DFT results

MgIr4Zn3 (P4/mmm); r2SCAN meta-GGA; computed bandgap: 0.00 eV
IKNiO6 (P312, trigonal); HSE06 hybrid DFT; computed bandgap: 3.28 eV
ZnAl2Se4 (Fd-3m); HSE06 hybrid DFT; computed bandgap: 2.50 eV; vs experiment: ZnAl2Se4 (I-4): band gap = 3.52 eV (13 K, optical energy gap)
cubic K2SiF6 (Fm-3m); GW (G₀W₀@r2SCAN); computed bandgap: 12.97 eV; vs experiment: optical gap = 9.6 eV (powder, 7.3 K, exciton peak in synchrotron VUV luminescence excitation spectrum)
BaSb2O6 (P-31m); HSE06 hybrid DFT; computed bandgap: 4.83 eV
Na2RbS4Sb (I-42m, tetragonal); HSE06 hybrid DFT; computed bandgap: 3.52 eV
Lu2Te3 (R-3c); r2SCAN+rVV10; computed bandgap: 1.33 eV
intermetallic VRhSn (F-43m, cubic); HSE06 hybrid DFT; computed bandgap: 1.31 eV
RaSrTi2O6 (radium strontium titanium oxide) (Cmc21, orthorhombic); r2SCAN meta-GGA; computed bandgap: 3.28 eV
CsBiHg2Br6 (cesium bismuth mercury bromide) (Pc, monoclinic); r2SCAN+rVV10; computed bandgap: 2.34 eV
La2VTcO6 (lanthanum vanadium technetium oxide) (P21/c, monoclinic); r2SCAN meta-GGA; computed bandgap: 0.17 eV
La2CrTcO8 (P-1); PBE+U; computed bandgap: 0.53 eV
CsAgBrCl2 (I4/mmm); r2SCAN+rVV10; computed bandgap: 0.00 eV
BaO2 (P63/mmc); DD-r2SCANH with spin-orbit coupling; computed bandgap: 6.08 eV
BaSr2Cl6 (barium strontium chloride) (P-3m1, trigonal); HSE06 hybrid DFT; computed bandgap: 6.69 eV
cubic perovskite Br3CsPb; DFT (PBE); computed bandgap: 1.78 eV
PbFCl-type FISr; r2SCAN+rVV10; computed bandgap: 4.96 eV
Li6BBiN2 (P1); DD-r2SCANH with spin-orbit coupling; computed bandgap: 2.17 eV
AgAsBr6K2 (Fm-3m, cubic); HSE06 hybrid DFT; computed bandgap: 1.31 eV
LiAgNiF6 (lithium silver nickel fluoride) (P42nm, tetragonal); r2SCANh; computed bandgap: 1.30 eV
BC2NaO6 (C2, monoclinic); HSE06 hybrid DFT; computed bandgap: 7.68 eV
HMnO2 (C2/m, monoclinic); r2SCAN meta-GGA; computed bandgap: 0.93 eV
Ba5Mo2Tc2O15 (barium molybdenum technetium oxide) (P63/mmc, hexagonal); r2SCAN+U; computed bandgap: 1.22 eV
RbYS2 (rubidium yttrium sulfide) (R-3m, rhombohedral); r2SCAN meta-GGA; computed bandgap: 2.73 eV; vs experiment: RbYS2 (R-3m): band gap = 4.04 eV (doped, band edge in photoluminescence excitation)
Zn2MnWO6 (R3); r2SCAN+U; computed bandgap: 2.08 eV
Cs2MgO4Si (Cmc21, orthorhombic); DFT (PBE); computed bandgap: 3.73 eV
Rb2MgHgF6 (rubidium magnesium mercury fluoride) (Fm-3m, cubic); PBE0; computed bandgap: 5.87 eV
LaNi3CuAl (P2/m); r2SCAN meta-GGA; computed bandgap: 0.00 eV
InAlO3 (indium aluminum oxide) (P63/mmc, hexagonal); DD-r2SCANH with spin-orbit coupling; computed bandgap: 5.44 eV
AgAsSe2 (Pbam, orthorhombic); r2SCAN meta-GGA; computed bandgap: 0.00 eV; vs experiment: AgAsSe2 (rocksalt (B1), Fm-3m): band gap = 0.9 eV
Cs2Ca2BrCl5 (P4/m); HSE06 hybrid DFT; computed bandgap: 6.63 eV
Hf3Ta2O11 (hafnium tantalum oxide) (P21/c, monoclinic); HSE06 hybrid DFT; computed bandgap: 4.84 eV